Calculated properties

In the lab, Fe3BO6 (Pnma) shows a volume of 9.60 Å³/atom (diffraction). According to r2SCAN+U, norbergite-type Fe3BO6 has a volume per atom of 9.6 Å³ per atom.
At the r2SCANh level, HgZn11Mo12O48 in C2, #5 shows a volume per atom of 11.0 Å³ per atom.
At the r2SCANh level, LiLa20Ag3S32 in I-4, #82 shows a volume per atom of 23.7 Å³ per atom.
At the r2SCAN+rVV10 level, BaSi(PO4)2 in C2/m, #12 shows a volume per atom of 12.3 Å³ per atom.
According to r2SCAN+rVV10, Zn2Si2As3P in C2, #5 has a volume per atom of 20.6 Å³ per atom.
According to DFT (PBEsol), Ru3Si in P4/mmm, #123 has a volume per atom of 12.9 Å³ per atom.
According to r2SCAN meta-GGA, Co8Rh15VS32 in R-3m, #166 has a volume per atom of 16.9 Å³ per atom.
At the r2SCAN+rVV10 level, Tb5SnTe4 in I4/m, #87 shows a volume per atom of 29.2 Å³ per atom.
According to r2SCAN meta-GGA, Ag2CuSbS4 in I-42m, #121 has a volume per atom of 22.4 Å³ per atom.
At the r2SCAN+U+rVV10 level, In2V2O7 in C2/m, #12 shows a volume per atom of 13.2 Å³ per atom.
At the r2SCAN+rVV10 level, Cd3In2Te6 in R3, #146 shows a volume per atom of 35.3 Å³ per atom.
According to r2SCAN meta-GGA, Ta4W in I4/m, #87 has a volume per atom of 17.6 Å³ per atom.
At the r2SCAN meta-GGA level, Hf3MnN in Cmcm shows a volume per atom of 16.4 Å³ per atom.
At the r2SCAN meta-GGA level, BaAgHg in P-6m2 shows a volume per atom of 31.0 Å³ per atom.
When NbTe2 (C2/m) is measured, the volume is 26.20 Å³/atom (diffraction). At the r2SCAN+rVV10 level, NbTe2 in R3m, #160 shows a volume per atom of 27.6 Å³ per atom.
According to r2SCAN meta-GGA, Pd2Be in I4/mmm, #139 has a volume per atom of 12.4 Å³ per atom.
According to r2SCAN meta-GGA, Ba3Al3N5 in P-1, #2 has a volume per atom of 16.2 Å³ per atom.
At the r2SCAN meta-GGA level, ZrAuZn4 in P6/mmm, #191 shows a volume per atom of 16.0 Å³ per atom.
According to r2SCAN meta-GGA, Cu2HgSnTeS3 in Cm, #8 has a volume per atom of 23.4 Å³ per atom.
At the r2SCAN meta-GGA level, Nb36Ga17GeC18 in P-6m2, #187 shows a volume per atom of 14.4 Å³ per atom.
According to r2SCAN meta-GGA, FeAlGe in I4mm, #107 has a volume per atom of 13.1 Å³ per atom.
According to r2SCAN meta-GGA, ScPtSi2 in Pnma, #62 has a volume per atom of 17.0 Å³ per atom.
According to r2SCAN+rVV10, LiBi3S5 in C2/m, #12 has a volume per atom of 23.9 Å³ per atom.
At the r2SCAN+D3 level, BiTeSe4 in P2/m, #10 shows a volume per atom of 27.5 Å³ per atom.